Simulation summary

Calculations on 2H-tin(IV) sulfide (P-3m1) with optB86b-vdW yield a direction-averaged hole mass mh (harmonic mean) of 0.663 m₀.
With LDA, we obtain for baddeleyite-type TaNO an average volume per atom of 10.4 Å3/atom. Measurements on it find a volume of 10.66 Å³/atom (diffraction).
Calculations on a (100)-oriented surface of O4 Ru1 W1 (Cmmm) (6.8 Å film) with RPBE (remark: doubtful: it includes the strain energy of another functional's geometry) yield a surface energy of 0.79 J m⁻².
With PBE, we obtain for C1 Ge11 Si4 (Pm) a N(E) within ~0.4 eV of EF of 0.083 states/eV per atom.
Calculations on a neutral vacant As site (Vac_As) (site 4 of 4) in Al2 As4 B1 Ga1 (Pm) (32-atom cell) with PBEsol (remark: doubtful: the moment doesn't fit the electron count, so bands are partly filled on this k-mesh) yield a total magnetization of the cell of 0.613 μB and a largest local magnetic moment (spin contribution) of 0.034 μB.
With HSE06, we obtain for Bi1 Br5 Cl1 Cs2 In1 (I4mm) (remark: doubtful: it includes the strain energy of another functional's geometry) a formation energy referenced to the Fm-3m phases of Cs2InBiCl6 and Cs2InBiBr6 of 0.737 meV per atom.
Calculations on a film with its surfaces parallel to the (111) planes of Cu (copper) (about 10 Å thick) with PBE yield a N(E) within ~0.2 eV of EF of 0.318 states/eV per atom.
Calculations on a neutral vacant Ti site (Vac_Ti) in TiN (titanium mononitride) (I4/mmm) (under +3% of biaxial strain in the (001) plane, 32-atom cell) with r2SCAN yield a N(E) within ~0.4 eV of EF of 0.437 states/eV per atom.
Calculations on Cd1 Cu1 Th4 (I422) with r2SCAN+SOC (remark: doubtful: it includes the strain energy of another functional's geometry) yield a formation energy referenced to the I4/mcm phases of Th2Cu and Th2Cd of 37.30 meV per atom.
With PBE, we obtain for a (11-20)-oriented surface of As1 In3 N1 P1 (P3m1) (6.1 Å film) a ⟨dNN⟩ of 2.366 Å, an extent of the slab's atomic coordinates along the surface normal of 4.978 Å and a shortest nearest-neighbor distance of 2.095 Å.
Calculations on the (11-20) surface of PdNi2 (P-3m1) (4.0 Å film) with vdW-DF-cx (remark: doubtful: it includes the strain energy of another functional's geometry) yield a surface energy of 2.58 J m⁻².
With PET-OMAD-S (machine-learned potential), we obtain for a (010)-oriented surface of As2 In3 P1 (Imm2) (19.0 Å film) a surface energy of 0.53 J m⁻².